Calculated properties

| compound | space group | system | functional | remark | result | expt. |
|---|---|---|---|---|---|---|
| vanadium niobium molybdenum telluride (V2NbMoTe8) | Pmm2 | neutral vanadium interstitial, 24-atom cell | BEEF-vdW | doubtful | density of states within about 0.4 eV of the Fermi level 0.603 states/eV per atom; spin polarisation near the Fermi level -24.33 %; net spin moment of the cell 2.846 μB; largest spin moment on one atom 1.257 μB | - |
| LaAg3Zn2 intermetallic | P6/mmm | neutral La interstitial, 36-atom cell | r2SCAN+SOC | doubtful: a label or description may not fit the structure that was computed | density of states within about 0.4 eV of the Fermi level 0.466 states/eV per atom | - |
| CrPt6Ga | P4/mmm | neutral Pt vacancy (next to 4 Cr and 8 Pt), 32-atom cell | DFT-r2SCAN | - | density of states within about 0.4 eV of the Fermi level 0.840 states/eV per atom; spin polarisation near the Fermi level 39.04 %; net spin moment of the cell 10.31 μB; largest spin moment on one atom 3.070 μB | - |
| strontium nickel germanide (SrNi2Ge) | P6_3/mmc | neutral antisite Ni on the Ge sublattice, 32-atom cell | DFT-PBEsol | - | density of states within about 0.4 eV of the Fermi level 0.661 states/eV per atom | - |
| TaNi6In intermetallic | P4/mmm | neutral missing Ni atom (next to 8 Ni and 4 Ta), 32-atom cell | DFT-r2SCAN | doubtful: the average over energy may be far from the value at the Fermi level itself, and can even change the other way | density of states within about 0.4 eV of the Fermi level 0.428 states/eV per atom | - |
| IrSn intermetallic | P-3m1 | Ge substituting for Ir, 1 in 18 | DFT-PBEsol | - | density of states within about 0.4 eV of the Fermi level 0.470 states/eV per atom | - |
| BaAg2GaSn intermetallic | P4/nmm | Mg substituting for Sn, 12.5% Mg | r2SCAN+SOC | - | density of states within about 0.4 eV of the Fermi level 0.469 states/eV per atom | - |
| TaCo2Al | Fm-3m | - | DFT-PBEsol | - | density of states within about 0.4 eV of the Fermi level 0.541 states/eV per atom; spin polarisation near the Fermi level 0.30 %; largest spin moment on one atom 0.980 μB; magnetocrystalline anisotropy (positive for an easy axis) 0.000 meV/atom; magnetocrystalline anisotropy per volume (positive for an easy axis) 0.000 MJ/m³; orbital moment of the most magnetic element 0.053 μB | ordered moment 0.75 μB (for Co) |
| Ti2PtPdIn2 intermetallic | P-6m2 | - | DFT-PBEsol | - | density of states within about 0.4 eV of the Fermi level 0.735 states/eV per atom | - |
| Ti2SbS | R3m | - | DFT (LDA) | - | density of states within about 0.4 eV of the Fermi level 0.716 states/eV per atom | - |
| Pd5Cu3 intermetallic | Cmmm | Au substituting for Cu (next to 2 Cu and 10 Pd), 1 in 12 | DFT-PBEsol | - | density of states within about 0.4 eV of the Fermi level 0.956 states/eV per atom | - |
| BaInBi4 intermetallic | F-43m | - | r2SCAN+SOC | doubtful | density of states within about 0.4 eV of the Fermi level 0.468 states/eV per atom | - |
| yttrium platinum arsenide (YPt5As) | P4/mmm | - | AM05 | - | density of states within about 0.4 eV of the Fermi level 0.266 states/eV per atom | - |
| Zr2Co intermetallic | I4/mcm | Ti substituting for Zr, 1 in 16 | DFT-HSE06 | - | density of states within about 0.4 eV of the Fermi level 0.727 states/eV per atom | - |
| CaMg11Pd | P-1 | neutral Pd-on-Mg antisite (next to 2 Ca, 9 Mg and 1 Pd), 26-atom cell | AM05 | - | density of states within about 0.4 eV of the Fermi level 0.488 states/eV per atom | - |
| TiCo2Pt intermetallic | P4/mmm | neutral missing Ti atom, 32-atom cell | SOGGA | - | density of states within about 0.4 eV of the Fermi level 1.091 states/eV per atom; spin polarisation near the Fermi level -52.99 %; net spin moment of the cell 16.32 μB; largest spin moment on one atom 1.305 μB | - |
| LaNiIn intermetallic | P31m | Zn substituting for In, 1 in 9 | r2SCAN+SOC | - | density of states within about 0.4 eV of the Fermi level 0.688 states/eV per atom | - |
| WPt4 intermetallic | C2/m | Cu substituting for Pt, 1 in 24 | DFT-PBEsol | - | density of states within about 0.4 eV of the Fermi level 0.752 states/eV per atom | - |
| HfTiNi2Si8 | P1 | neutral Si vacancy (site 7 of 8), 36-atom cell | r2SCAN+rVV10 | - | density of states within about 0.4 eV of the Fermi level 0.386 states/eV per atom | - |
| Y5Pt2Ag | I4/mcm | neutral Y-on-Ag antisite, 32-atom cell | r2SCAN+SOC | - | density of states within about 0.4 eV of the Fermi level 0.952 states/eV per atom | - |
| Y3Rh4In7 intermetallic | P-1 | neutral antisite Y on the Rh sublattice (9-fold site), 28-atom cell | DFT-r2SCAN | - | density of states within about 0.4 eV of the Fermi level 0.492 states/eV per atom | - |
| PdIn intermetallic | Pm-3m | - | optB88-vdW | - | density of states within about 0.4 eV of the Fermi level 0.342 states/eV per atom | - |
| beta-LiSn | I4_1/amd | - | optB86b-vdW | - | density of states within about 0.4 eV of the Fermi level 0.277 states/eV per atom | - |
| SnSi3C2Ge2 | Fmm2 | - | DFT (LDA) | doubtful | density of states within about 0.4 eV of the Fermi level 0.229 states/eV per atom | - |